InSbSe₂Te [R3m, No. 160] by LDA → atomic volume 27 Å^3/atom
Ti4H5 [P-42m] by PBE → atomic volume 9 Å^3/atom
alpha-gallium nitride, +1% strain applied along the [11̄00] axis by Stillinger-Weber (force field) → atomic volume 12 Å^3/atom; vs measured: unstrained GaN (P63mc): volume = 11.52 Å³/atom (diffraction)
NiPtTe₂ [P3̄m1, No. 164], +1.5% strain applied along the [11̄00] axis by PBE → atomic volume 20 Å^3/atom